C4H4O6Pb (P212121): calculated and measured properties

Volume. Calculations give 9.53 Å³/atom with r2SCAN+rVV10. In the lab it is 9.82 Å³/atom (296 K, diffraction) and 9.85 Å³/atom (295 K, diffraction).